Simulation summary

* trigonal Fe3Pt2 in P-3m1: EAM (force field) volume 14 Å³/atom
* rhombohedral C4CrTiV2 in R3m: vdW-DF2 computed band gap 0.0 eV
* VCu2Ge in I4/mmm, +2% uniaxial strain along [110]: DFT (PBEsol) volume 13 Å³/atom
* ZrTiSe2Te2 in P-3m1: r2SCAN+D3(BJ) computed band gap 0.0 eV
* trigonal Ba2PbTe3 in P-3m1: DFT (PBEsol) bulk modulus 36 GPa
* triclinic C15H15N3O2 in P-1, under an applied pressure of 3 GPa: HISS electron effective mass 2.03 m_e
* trigonal CsGeI6Sb in P312: DFT (PBEsol) bulk modulus 10 GPa
* cubic Cl4Si in I-43m, under an applied pressure of 0.5 GPa: r2SCAN+D3(BJ) volume 30 Å³/atom
* cubic O7Sc2Zr2 in Fd-3m: SevenNet-l3i5 (machine-learned potential) volume 12 Å³/atom
* γ-brass Cu9In4: DFT (PBEsol) volume 14 Å³/atom
* tetragonal Fe3Pd5Pt2 in P4/mmm: WC (remark: doubtful) density of states within about 0.2 eV of the Fermi level 0.852 states/eV per atom
* trigonal BrRhTe in P3m1: vdW-DF (remark: doubtful) hole mass (harmonic mean over directions) 1.486 m_e
* trigonal Mo3Ru2V4 in P-3m1: AM05 formation energy -0.2 eV/atom
* Cd7HgSeTe7 in R3m: DFT (PBEsol) volume 33 Å³/atom
* ScSnIO6 in P312: r2SCAN meta-GGA electron effective mass 0.61 m_e
* tetragonal Pb2TiZn in P4/mmm: optB86b-vdW (remark: doubtful) mean Fermi velocity 4.682 10⁵ m/s
* triclinic C26H18Se2 in P-1: r2SCAN+D3(BJ) volume 10 Å³/atom [observed: volume 11.06 Å³/atom (292 K, diffraction)]
* rhombohedral CMgN2 in R-3m, -1.5% biaxial strain parallel to (11-20): DFT-LDA electron effective mass 0.93 m_e
* orthorhombic In5MnPt6 in Immm: DFT-LDA magnetic moment 0.3 μB/atom
* orthorhombic AlBN2 in Pca21, +3% biaxial strain parallel to (001): DFT-LDA electron effective mass 0.64 m_e
* Re3Pt in Pm-3m: r2SCAN meta-GGA volume 15 Å³/atom
* MnN2Se2 in P-3m1: rev-vdW-DF2 volume 21 Å³/atom
* monoclinic GeN8Si2Zr3 in Cm, under an applied pressure of 10 GPa: SCAN+rVV10 hole mass (harmonic mean over directions) 0.795 m_e
* CdI2-type S2Si: PET-OMat-S+D3(BJ) (machine-learned potential) volume 18 Å³/atom [observed: S2Si (I-42d): volume 21.34 Å³/atom (diffraction)]
* hexagonal Ag3Dy3GeSi2 in P-62m: DFT (PBEsol) formation energy -0.6 eV/atom
* orthorhombic Ga2In3N3Sb2 in Imm2: TASK density of states within about 0.2 eV of the Fermi level 0.164 states/eV per atom
* P3-NaS2V, uniaxial strain ε = +2% along [11-20]: r2SCAN meta-GGA (remark: not the ground state) spin polarisation near the Fermi level 100 %
* V2GaB in P63/mmc, on the lattice of V2GaC: MACE-MPA-0 (machine-learned potential) bulk modulus 199 GPa
* SnAs4Se7 in P-3m1, -1.2% uniaxial strain along [11-20]: r2SCAN+rVV10 mean transverse strain 0.403 %
* orthorhombic BiCa2InS5 in Cmc21: PET-OMat-S (machine-learned potential) formation energy -1.1 eV/atom
* orthorhombic Al4Cu2NiRh in Immm: optPBE-vdW (remark: doubtful: it includes the strain energy of another functional's geometry) energy relative to the Amm2 order 4.165 meV/atom
* Zr5SSe9 in P3m1: PET-OMAD-S+D3(BJ) (machine-learned potential) volume 22 Å³/atom